DFT results

Na2TeO4 (sodium tellurate(VI)) in Fddd was studied in DFT-PBE (remark: doubtful), where its m_h* (harmonic average over directions) equals 3.032 m_e.

Within PET-OMAD-S (machine-learned potential), Ti3Pt2CuAl6 intermetallic in Imm2 (+3% (010) biaxial strain) is found to have a strain energy E_s of 14.79 meV per atom and an average in-plane stress (tensile positive) of 4.979 GPa.

Within MACE-MPA-0 (machine-learned potential), SrMgCuP2 in P3m1 (remark: without LO-TO splitting) is found to have a highest optical phonon frequency at Γ of 330 cm^-1.

Within PET-OMat-S (machine-learned potential), MnFeNi6 intermetallic in P4/mmm (-1% (001) biaxial strain) is found to have a mean atomic volume of 11 Å³ per atom.

CaGa2H2 in P-3m1 (on the lattice of BaGa2H2) was studied in WC, where its average DOS within approximately ±0.2 eV of the Fermi level equals 0.065 states/eV per atom.

Experiment gives Ta (Im-3m) a volume of 18.01 Å³/atom (diffraction). body-centered cubic elemental tantalum was studied in DFT-PBEsol, where its mean atomic volume equals 18 Å³ per atom.

Within DFT-PBEsol, CrMnPGe in Cm (-3% uniaxial strain along [100], other dimensions held) (remark: doubtful) is found to have a magnetic moment per atom of 0.0 μB per atom.

Within DFT-PBEsol, IrPtGeSi in Pmn21 is found to have a calculated electronic band gap of 0.0 eV.

YMn2O4 (yttrium manganese oxide) in C2/c (+1% (001) biaxial strain) was studied in DFT-PBE (remark: not the ground state), where its mean atomic volume equals 13 Å³ per atom.

Within WC, Co2CO in P-6m2 (at the lattice parameters of Cr2CO) is found to have a magnetic moment per atom of 0.5 μB per atom.

Experiment gives unstrained TlBiS2 (R-3m) a band gap of 0.4 eV. TlBiS2 (thallium bismuth disulfide) in R-3m (+1.5% (0001) biaxial strain) was studied in HSE06@PBE, where its calculated minimum direct energy gap equals 0.840 eV.

Within DFT-r2SCAN, HfNb2N3 (hafnium niobium nitride) in P2/m (under 5 GPa pressure) is found to have a maximum first-shell bond length around hafnium of 2.229 angstrom and a ΔV/V_0 of -1.581 %.

Within MACE-MPA-0 (machine-learned potential), Ga2AlP3 (gallium aluminum phosphide) in P3m1 (+1% (11-20) biaxial strain) is found to have a strain energy E_s of 2.122 meV per atom and an average in-plane stress (tensile positive) of 1.622 GPa.

Within MACE-MPA-0 (machine-learned potential), HfMoN2 (hafnium molybdenum nitride) in P-6m2 (under 12 GPa pressure) is found to have a mean atomic volume of 11 Å³ per atom.

Al4P3As in Amm2 was studied in DFT-PBEsol, where its electron effective mass equals 0.30 m_e.

Within PET-OMat-S (machine-learned potential), TiSiC2 in P63mc (-3% [0001] uniaxial strain) is found to have a strain energy E_s of 9.990 meV per atom and a uniaxial normal stress (compression negative) of -8.759 GPa.

Within SCAN, GaBAsSb in R3m (under 1 GPa pressure) (remark: doubtful) is found to have an average Fermi velocity of 9.836 10⁵ m/s.

Within DFT-r2SCAN, Zn2SeTe in P3m1 (-3.6% [0001] uniaxial strain) is found to have a cell parameter a of 4.198 angstrom, a length of lattice vector c of 19.77 angstrom, a ρ of 5.569 g/cm³, a mean NN distance of 2.493 angstrom, a shortest Se–X distance (X in the first shell) of 2.423 angstrom and a maximum first-shell bond length around selenium of 2.514 angstrom.

ScGaAl2O6 in R3 (R3 order with 100% unlike pairs) was studied in DFT-PBE, where its calculated electronic band gap equals 4.7 eV.

Within MACE-MPA-0 (machine-learned potential), BiRuO3 (bismuth ruthenium oxide) in R3c (+1.5% (0001) biaxial strain) is found to have a strain energy E_s of 3.875 meV per atom and an average in-plane stress (tensile positive) of 3.224 GPa.

Within DFT-PBEsol, WMoCuAl5 intermetallic in P4/mmm ([110], [001] shear strain component = +1.5%) is found to have a calculated electronic band gap of 0.0 eV.

half-Heusler titanium cobalt antimonide (+1.2% (111) biaxial strain) was studied in GW (G0W0 from PBE), where its calculated electronic band gap equals 1.3 eV.

RhAl3 intermetallic in Pm-3m was studied in rev-vdW-DF2 (remark: without LO-TO splitting), where its highest optical phonon frequency at Γ equals 346 cm^-1.

Al8C3Sn3 in C2/m (under 2.5 GPa pressure) was studied in DFT-PBEsol, where its maximum first-shell bond length around tin equals 3.232 angstrom and its ΔV/V_0 equals -3.096 %.